With PET-OMat-S (machine-learned potential), we obtain for neutral antisite indium on the gallium sublattice in InGaAl2O6 (indium gallium aluminum oxide) (R3, rhombohedral) (pure-element reservoirs, 40-atom supercell) an E$_{form}$ of 0.98 eV.
With GGA-PBE, we obtain for a neutral C interstitial in L12 PtNi3 (Pm-3m) (32-atom cell) a DOS near E$_F$ (about ±0.4 eV) of 1.460 states/eV per atom, a DOS spin polarization near E$_F$ of -44.88 %, a total spin magnetic moment of the cell of 15.07 μ_B and a largest local magnetic moment (spin contribution) of 0.693 μ_B.
Calculations on Pb substituting for W in TaWMoN3 (R3) (under +0.75% of biaxial strain in the (0001) plane, 1 in 4) with r2SCAN meta-GGA (remark: doubtful: it includes the strain energy of another functional's geometry) yield a substitution energy of 3.43 eV.
With PBE+D3(BJ), we obtain for As incorporated on the Te sublattice in Te$_2$S (#5) (substitution level 1/16) a theoretical largest eigenvalue gap in the neighborhood of the Fermi level of 0.211 eV and a theoretical energy of the lowest unoccupied state relative to the highest occupied state of 0.000 eV.
With GGA-PBEsol, we obtain for the (010) face of PdSeS (#29) (5.9 Å thick) a surface formation energy of 0.39 J/m2.
Calculations on wurtzite ZnO (P63mc) with MACE-MPA-0+D3(BJ) (machine-learned potential) yield a heat of formation of -1.57 eV atom⁻¹. As measured, it has a formation enthalpy of -348 kJ/mol (zincite, 298 K).
With GGA-PBE, we obtain for C incorporated on the N sublattice (site 1 of 8) in ordered Si$_{2.5}$Ge$_{0.5}$N$_4$ (#6) (substitution level 1/16) a total spin magnetic moment of the cell of 1 μ_B and a largest local magnetic moment (spin contribution) of 0.363 μ_B.
With r2SCAN+D3(BJ), we obtain for a neutral Al vacancy (site 1 of 4) in InGaAl4N6 (Cm) (24-atom host supercell) a total spin magnetic moment of the cell of 3 μ_B and a largest local magnetic moment (spin contribution) of 0.535 μ_B.
Calculations on P incorporated on the Se sublattice (next to 2 Sc and 2 Zr) in Sc$_2$ZrAs$_2$Se$_2$ (#47) (substitution level 1/8) with MACE-MPA-0 (machine-learned potential) yield a substitution energy of 1.05 eV.
With GGA-PBE, we obtain for the (010) face of HfSnO$_4$ (#65) (6.9 Å thick) a theoretical min. direct gap of 2.604 eV.
With GGA-PBE, we obtain for Zn substituting for Pt in CoPtAl2 (P4/mmm) (1 in 8) a DOS near E$_F$ (about ±0.4 eV) of 0.379 states/eV per atom, a DOS spin polarization near E$_F$ of 2.20 %, a total spin magnetic moment of the cell of 6.259 μ_B and a largest local magnetic moment (spin contribution) of 0.833 μ_B.
Calculations on Ga incorporated on the Si sublattice (site 4 of 5) in Co$_4$NiSi$_{10}$ (#12) (substitution level 1/30) with r2SCAN meta-GGA yield a substitution energy of 0.43 eV.
Calculations on the (111) face of L12 NbCo$_3$ (#221) (6.2 Å thick) with SevenNet-l3i5 (machine-learned potential) yield a surface formation energy of 1.79 J/m2.
Calculations on the (010) face of TiVSi$_4$ (#38) (3.5 Å thick) with revPBE yield a DOS near E$_F$ (about ±0.2 eV) of 1.226 states/eV per atom.
Calculations on I incorporated on the Te sublattice (site 2 of 2) in Ga$_2$OSTe (#44) (substitution level 1/6) with GGA-PBE (remark: doubtful: it includes the strain energy of another functional's geometry) yield a substitution energy of 0.96 eV.
Calculations on I incorporated on the Se sublattice (site 2 of 4) in MoSSe (#156) (substitution level 1/12) with optB88-vdW yield a theoretical largest eigenvalue gap in the neighborhood of the Fermi level of 0.483 eV and a theoretical energy of the lowest unoccupied state relative to the highest occupied state of 0.000 eV. In the lab, MoSSe (P3m1) shows an optical gap of 1.78 eV (film, 1 layer, 0 K, photoluminescence of the neutral exciton).
With DFT-LDA, we obtain for the (110) face of chalcopyrite CuGaSe$_2$ (3.9 Å thick) an ionisation energy of 5.76 eV.
Calculations on a neutral vacancy on the Sb sublattice (next to 1 Al and 3 Ga) in InGa$_3$Al$_2$Sb$_6$ (#156) (36-atom supercell, referenced to the pure elements) with r2SCAN+D3(BJ) (remark: doubtful: it includes the strain energy of another functional's geometry) yield an E$_{form}$ of 3.35 eV.
Calculations on the (11$\bar{2}$0) face of In$_5$PAsSb$_3$ (#160) (6.7 Å thick) with MACE-MPA-0 (machine-learned potential) yield a surface formation energy of 0.40 J/m2.
With r2SCAN+D3(BJ), we obtain for a neutral vacancy on the Sb sublattice in SbOBr (#129) (calculated in a cell of 24 atoms) (remark: doubtful) a total spin magnetic moment of the cell of 0.468 μ_B and a largest local magnetic moment (spin contribution) of 0.049 μ_B.
Calculations on a free-standing 2D crystal of CdCl2-type NiCl$_2$ (2-layer slab) with LDA+U yield an E$_{vac}$ − E$_{CBM}$ of 4.99 eV.
Calculations on Bi incorporated on the S sublattice in a sheet of WSSe (substitution level 1/12) with GGA-PBE (remark: doubtful) yield a WF of 5.20 eV.
Calculations on ordered Hf$_{0.5}$Zr$_{0.5}$O$_2$ (#88) with RPBE yield a heat of formation of -3.31 eV atom⁻¹.
Calculations on the (010) face of HfPdSi (#62) (5.8 Å thick) with GGA-PBEsol yield a surface formation energy of 2.52 J/m2.